## trigonal Ir3Mn2Ge (space group P-3m1), external pressure of 6 GPa
HSE06 results
atomic volume: 13.7 Å^3/atom

## cubic Hf4S (space group Pm-3m)
SCAN+rVV10 results
average DOS within approximately ±0.2 eV of the Fermi level: 0.626 states/eV per atom

## Ti2FePt9 (space group P4/mmm)
PET-OMat-S (machine-learned potential) results
remark: not the ground state
atomic volume: 15.2 Å^3/atom

## monoclinic PtSnTe4 (space group C2/m)
HSE06 results
average DOS within approximately ±0.2 eV of the Fermi level: 0.083 states/eV per atom

## tetragonal Au4Nb (space group I4/mmm)
rMS-RPBEl results
average DOS within approximately ±0.2 eV of the Fermi level: 0.476 states/eV per atom

## rhombohedral Al6N5As (space group R3), +1% biaxial strain parallel to (0001), zero out-of-plane strain
r2SCAN results
calculated band gap E_g: 2.60 eV

## cubic Bi2SnGa (space group Fm-3m)
PBEsol results
wavenumber of the lowest-lying optical phonon at the Brillouin zone centre (negative if imaginary): 64.19 cm-1

## TaPtGe (space group Pnma)
PBEsol results
wavenumber of the lowest-lying optical phonon at the Brillouin zone centre (negative if imaginary): 32.95 cm-1

## rhombohedral TlTmTe2 (space group R-3m)
PBEsol results
remark: not the ground state
formation energy: -0.91 eV atom⁻¹

## TiMoCo8Al2 (space group P3m1)
LDA results
remark: doubtful: it includes the strain energy of another functional's geometry
formation energy: -0.26 eV atom⁻¹

## tetragonal Fe2CaC2 (space group I4/mmm), external pressure of 6 GPa
PET-OMat-S (machine-learned potential) results
atomic volume: 11.3 Å^3/atom

## orthorhombic Cu4CdSrO6 (space group Pmm2)
SevenNet-0 (machine-learned potential) results
Voigt–Reuss–Hill shear modulus: 26.47 GPa
E_VRH: 71.09 GPa
Poisson's ratio (Voigt–Reuss–Hill average): 0.343
speed of sound (longitudinal, polycrystalline): 4.366 km s⁻¹
polycrystalline transverse sound velocity: 2.135 km s⁻¹
Debye temperature from elastic wave velocities: 302.8 K

## rhombohedral ZrAl2BaO6 (space group R32), external pressure of 3 GPa
r2SCAN results
m_h* (harmonic average over directions): 1.030 m₀

## Cs2KCrF6 (space group Fm-3m)
HSE06 results
B_0: 36 GPa

## In3Ga3Sb5As (space group Pm)
r2SCAN results
atomic volume: 32.4 Å^3/atom

## orthorhombic Al6Fe5 (space group Immm)
PET-OMat-S (machine-learned potential) results
remark: without LO-TO splitting
top zone-centre optical mode: 413 cm-1

## orthorhombic Rb2SiAsP (space group Ima2)
HSE06 results
atomic volume: 31.4 Å^3/atom

## trigonal Al5NiAgRh (space group P3m1), external pressure of 4 GPa
mBEEF results
average DOS within approximately ±0.2 eV of the Fermi level: 0.216 states/eV per atom

## orthorhombic Ni2PtCoSi4 (space group Amm2), ordered, space group Amm2, 60% unlike pairs
optB86b-vdW results
remark: doubtful: it includes the strain energy of another functional's geometry
formation energy: -0.31 eV atom⁻¹

## triclinic C6H12O6Re2S2 (space group P-1), external pressure of 2 GPa
LDA results
atomic volume: 9.4 Å^3/atom
experiment: C6H12O6Re2S2 (P-1) at ambient pressure: volume = 11.32 Å³/atom (173 K, diffraction)

## cubic magnesium telluride (space group F-43m)
PBEsol results
atomic volume: 33.4 Å^3/atom
experiment: MgTe (P63mc): volume = 32.42 Å³/atom (diffraction)

## rhombohedral ZrTeBrI (space group R3m)
rev-vdW-DF2 results
remark: without LO-TO splitting
top zone-centre optical mode: 244 cm-1

## tetragonal AlFeSrSe4 (space group P4/nbm), external pressure of 1 GPa
rSCAN results
atomic volume: 26.2 Å^3/atom

## tetragonal AgPt2Fe (space group P4/mmm), using the FePt2Zn cell parameters
PBEsol+SOC results
average DOS within approximately ±0.2 eV of the Fermi level: 0.698 states/eV per atom
max. atomic spin moment m_s: 2.821 μB
largest orbital moment magnitude on any atom: 0.047 μB